Simulation summary

formula; symmetry; system; theory; theoretical E_g^dir [eV]; measured
CsCl-type caesium bromide; Pm-3m; -; TASK; 7.241; band gap 7.18 eV
beta-quartz silicon(IV) oxide; -; +0.5% uniaxial strain along [1-100]; GLLB-SC; 9.980; unstrained SiO2 (P42/mnm): optical gap 8.75 eV (single crystal, 290 K, optical absorption threshold)